The Ti 2p3/2 core level of BaF4OTi (space group Pbcm, No. 57) was studied in HSE06, where its binding energy relative to the valence band maximum equals 455.74 eV.
Ba2P2S6 (space group P21/c) (at 300 K) was studied in r2SCAN+rVV10, where its lattice thermal conductivity along the a axis equals 1.4 W m-1 K-1, its lattice thermal conductivity κl in the b direction equals 1.1 W m-1 K-1 and its κph ∥ c equals 1.8 W m-1 K-1.
Within HSE06 + SOC, Ir2NbSb2Sc (space group Pmn21, No. 31) is found to have a thermopower S (undoped, a direction, 600 K) of 352 μV/K, a thermopower S (undoped, a direction, 900 K) of 212 μV/K, an intrinsic Seebeck coefficient along the b axis at 600 K of -881 μV/K, an intrinsic Seebeck coefficient along the b axis at 900 K of -614 μV/K, an intrinsic c-axis thermopower at 600 K of -296 μV/K and an intrinsic c-axis thermopower at 900 K of -242 μV/K.
MgO4W (space group P2/c, No. 13) was studied in r²SCAN, where its calculated direct band gap equals 3.68 eV and its calculated fundamental gap including spin–orbit effects equals 3.36 eV. Experiment gives MgO4W (P2/c) a band gap of 4.06 eV (wolframite, direct, optical absorption) and a band gap of 4.06 eV (wolframite, monoclinic).
LaO6PtSb (space group P312, No. 149) (T/K = 600) was studied in r²SCAN, where its a-axis lattice thermal conductivity of a single 100 nm grain equals 3.8 W m-1 K-1, its intragranular κ_lat along the b axis (grain size 100 nm) equals 3.8 W m-1 K-1 and its lattice thermal conductivity κL of an individual 100 nm crystallite along the c axis equals 2.4 W m-1 K-1.
Nb2Pd3Se8 (space group Pbam, No. 55) (T/K = 300) was studied in r²SCAN, where its cubic anharmonicity of the forces at classical thermal amplitudes as a percentage of the harmonic term equals 17, its percent 4-phonon contribution to τ⁻¹ of heat-carrying phonons equals 7 and its coherence contribution to lattice thermal conductivity in percent equals 1.
Ba3CaSb2O9 (space group C2/c) was studied in r²SCAN, where its high-frequency dielectric constant ε∞ equals 3.61, its vibrational part of the static dielectric constant equals 15.6, its real part of the refractive index equals 1.90, its Δn equals 0.033, its below-gap reflectance equals 0.096 and its electronic dipole polarizability equals 25.9 Å³ per formula unit.
Within r²SCAN, SrNi2P4 (space group Fddd) is found to have an a-axis plasma energy of 2.8 eV, a ħω_p,b of 3.4 eV and a plasma energy along the c axis of 2.5 eV.
CuAu-ordered GaAs0.5P0.5 was studied in r2SCAN + SOC, where its 900 K thermoelectric power (TEP) without doping equals -210 μV/K.
In3ScTe6Y2 (space group C2/m, No. 12) was studied in r2SCAN + SOC (remark: The undoped crystal's own electrons and holes change the coefficient by 10 μV/K or more up to 10¹⁹ per cm³ at 300 K, up to 10¹⁹ at 600 K and up to 10²⁰ at 900 K, and the second set's often at heavier doping and lower temperature too. Those values, of which some even have their sign reversed, hang on the overlap, and on giving electrons and holes the same relaxation time. r2SCAN can close a real gap. HSE06 gives these bands no gap), where its undoped electrical conductivity over relaxation time along the third principal axis at 300 K equals 6.5 ×10¹⁸ per Ω m s, its undoped electrical conductivity over relaxation time along the third principal axis at 600 K equals 9.3 ×10¹⁸ per Ω m s and its undoped electrical conductivity over relaxation time along the third principal axis at 900 K equals 12 ×10¹⁸ per Ω m s.
La2Mo2O9 (space group P1, No. 1) was studied in r²SCAN (remark: signs depend on the cell's orientation), where its e11 equals -0.88 C m⁻², its e12 equals -0.48 C m⁻², its e13 equals -0.29 C m⁻², its e14 equals -0.08 C m⁻², its e15 equals -0.49 C m⁻² and its e16 equals -0.11 C m⁻².
Within r²SCAN, AlCa3P3 (space group Pnma, No. 62) (T/K = 600) is found to have a frequency ω at which the normalized cumulative κL reaches 50% of 73 cm^-1 and a frequency ω at which the normalized cumulative κL reaches 90% of 197 cm^-1.